First-principles data

HISS run on YMn₂Ge₂ [I4/mmm] finished: density of states within about 0.4 eV of the Fermi energy = 0.223 states/eV per atom, DOS spin polarization near E_F = -27.47 %, largest single-site spin moment (m_max) = 4.198 μ_B; vs expt.: ordered moment = 2.23 μB (for Mn, 2 K, neutron powder diffraction)